First-principles data

[optB86b-vdW] tetragonal CrPdAg₂ (space group P4/mmm): net moment = 1.08 μB per atom
[vdW-DF2] monoclinic MnPd₁₀(100) surface (space group C2/m), 13.4-Å-thick slab: net moment = 0.50 μB per atom
[LDA] tetragonal Pt₂Ni₅(001) surface (space group I4/mmm), 12.0-Å-thick slab: net moment = 0.53 μB per atom
[PBEsol] trigonal Li₃SmBi₂(112̄0) surface (space group P3̄m1), 4.7-Å-thick slab: net moment = 0.91 μB per atom
[PBEsol] tetragonal Pu₂Pt₂In(100) surface (space group P4/mbm), 3.8-Å-thick slab (remark: not the ground state): net moment = 2.28 μB per atom
[r2SCAN] Tb2Co2Al (space group Immm) (remark: doubtful): net moment = 2.27 μB per atom
[r2SCAN] monoclinic CsCaMnCl₆(100) surface (space group C2), 3.5-Å-thick slab: net moment = 0.44 μB per atom
[PBEsol] Mn4AlSnC2 (space group P-6m2), (11-20) surface, 7.3 Å film (remark: not the ground state): net moment = 0.98 μB per atom
[r2SCAN] Tm2Pd2In (space group P4/mbm): net moment = 0.66 μB per atom
[r2SCAN] MnFe2PdNi2, (110) film, about 7 Å thick: net moment = 2.02 μB per atom
[PBEsol] hexagonal TbH₃O₃: net moment = 0.86 μB per atom [experimental value: net moment = 1.29 μB/atom (along c, by magnetisation measurements, on a single crystal)]
[r2SCAN] tetragonal Ti₄CrN₅(001) surface (space group I4/mmm), 10.4-Å-thick slab (remark: not the ground state): net moment = 0.24 μB per atom
[PBEsol] tetragonal MnCoRh₂Al₄ (space group I4mm): net moment = 0.21 μB per atom
[PBEsol] Pb2FeTaO6 (space group I4/m), (100) surface, 5.6 Å film (remark: not the ground state): net moment = 0.50 μB per atom
[PBEsol] trigonal AgMnSe₂(112̄0) surface (space group P3̄m1), 5.6-Å-thick slab: net moment = 1.00 μB per atom
[PBEsol] cubic MnPtCuAl(110) surface (space group F4̄3m), 8.5-Å-thick slab: net moment = 0.99 μB per atom